With r²SCAN+U+rVV10, we obtain for TlNiInCl6 in P312 a net magnetic moment μ of 0.00 Bohr magnetons per atom.
With r²SCAN+U, we obtain for RbSrMnO₄ in P2₁2₁2₁, No. 19 a net magnetic moment μ of 0.29 Bohr magnetons per atom.
Calculations on CoRh3Ga2 in P4/mmm with r²SCAN yield a net magnetic moment μ of 0.50 Bohr magnetons per atom.
Calculations on Ba₂Pt₃SnO₁₂ in Cm, No. 8 with r²SCAN yield a net magnetic moment μ of 0.22 Bohr magnetons per atom.
Calculations on Tl₂NiBr₅ in I4mm, No. 107 with r²SCAN+U+rVV10 yield a net magnetic moment μ of 0.12 Bohr magnetons per atom.
With r²SCAN+U, we obtain for Tl₂CuZnF₆ in I4/mmm, No. 139 a net magnetic moment μ of 0.00 Bohr magnetons per atom.
Calculations on Y₂Ni₃RuAs₄ in P4̄m2, No. 115 with r²SCAN yield a net magnetic moment μ of 0.06 Bohr magnetons per atom.
With r²SCAN+U, we obtain for Co₂O(AsO₄) in Pnnm, No. 58 a net magnetic moment μ of 0.00 Bohr magnetons per atom.
Calculations on Bi₂MnPd₃O₈ in P1̄, No. 2 with r²SCAN+U yield a net magnetic moment μ of 0.25 Bohr magnetons per atom.
With r²SCAN, we obtain for Ba3Ga2Al2 in Immm a net magnetic moment μ of 0.03 Bohr magnetons per atom.
With r²SCAN, we obtain for Ti₂FeCu in Fm3̄m, No. 225 a net magnetic moment μ of 0.10 Bohr magnetons per atom.
Experiment gives Gd2Co7B3 (P6/mmm) a saturation moment per atom of 0.688 μB. With r²SCAN, we obtain for Gd2Co7B3 in P6/mmm a net magnetic moment μ of 0.12 Bohr magnetons per atom.
Calculations on Cs3LaPu2Se6 in C2/m with r²SCAN+rVV10 yield a net magnetic moment μ of 0.00 Bohr magnetons per atom.
Calculations on Li₄MnV₃O₈ in C2/m, No. 12 with r²SCAN+U yield a net magnetic moment μ of 0.12 Bohr magnetons per atom.
Calculations on V2NiPd6 in Fmmm with r²SCAN yield a net magnetic moment μ of 0.31 Bohr magnetons per atom.
With r²SCAN, we obtain for cubic Laves phase YbCo₂ a net magnetic moment μ of 0.99 Bohr magnetons per atom.
With r²SCAN, we obtain for MgCo₂Sn₂ in Pmmn, No. 59 a net magnetic moment μ of 0.00 Bohr magnetons per atom.
With r²SCAN, we obtain for Cu₅V₂O₁₀ in P2₁/c, No. 14 a net magnetic moment μ of 0.06 Bohr magnetons per atom.
With r²SCAN+U, we obtain for La₃CuCo₂O₉ in P3̄c1, No. 165 a net magnetic moment μ of 0.00 Bohr magnetons per atom.
With r²SCAN+U, we obtain for ScUF6 in Fm-3m a net magnetic moment μ of 0.38 Bohr magnetons per atom.
Measurements on CeSb (Fm-3m) find a saturation moment per atom of 1 μB (field-aligned paramagnetic phase above the 1/3 plateau, single crystal, SQUID magnetometry). Calculations on NaCl-type cerium antimonide with r²SCAN+rVV10 yield a net magnetic moment μ of 0.00 Bohr magnetons per atom.
With r²SCAN, we obtain for CaLa₅Sn₃ in P6₃/mcm, No. 193 a net magnetic moment μ of 0.38 Bohr magnetons per atom.
With r²SCAN, we obtain for Ti₂Cr₄Ge₃C₃ in C2/c, No. 15 a net magnetic moment μ of 0.00 Bohr magnetons per atom.
Calculations on Ti₅Ir₄In in P4/mmm, No. 123 with r²SCAN yield a net magnetic moment μ of 0.02 Bohr magnetons per atom.
With r²SCAN+U, we obtain for MgFe2Cr3O8 in Cm a net magnetic moment μ of 0.00 Bohr magnetons per atom.
Calculations on Zr₂Ni₉Cu in P4/mmm, No. 123 with r²SCAN yield a net magnetic moment μ of 0.14 Bohr magnetons per atom.
With r²SCAN+rVV10, we obtain for AuPuBr4 in C2/c a net magnetic moment μ of 0.00 Bohr magnetons per atom.
With r²SCAN+rVV10, we obtain for Cs₂CeNp₂Se₆ in C2/m, No. 12 a net magnetic moment μ of 0.73 Bohr magnetons per atom.
Calculations on CsNpVBr6 in P312 with r²SCAN+U+rVV10 yield a net magnetic moment μ of 0.00 Bohr magnetons per atom.
With r²SCAN+U+rVV10, we obtain for CsCuCrCl6 in C2 a net magnetic moment μ of 0.00 Bohr magnetons per atom.
With r²SCAN, we obtain for CrMn₅Co₆ in Immm, No. 71 a net magnetic moment μ of 1.88 Bohr magnetons per atom.
With r²SCAN, we obtain for Sc₁₁Ni₄Ga₉ in Cmmm, No. 65 a net magnetic moment μ of 0.00 Bohr magnetons per atom.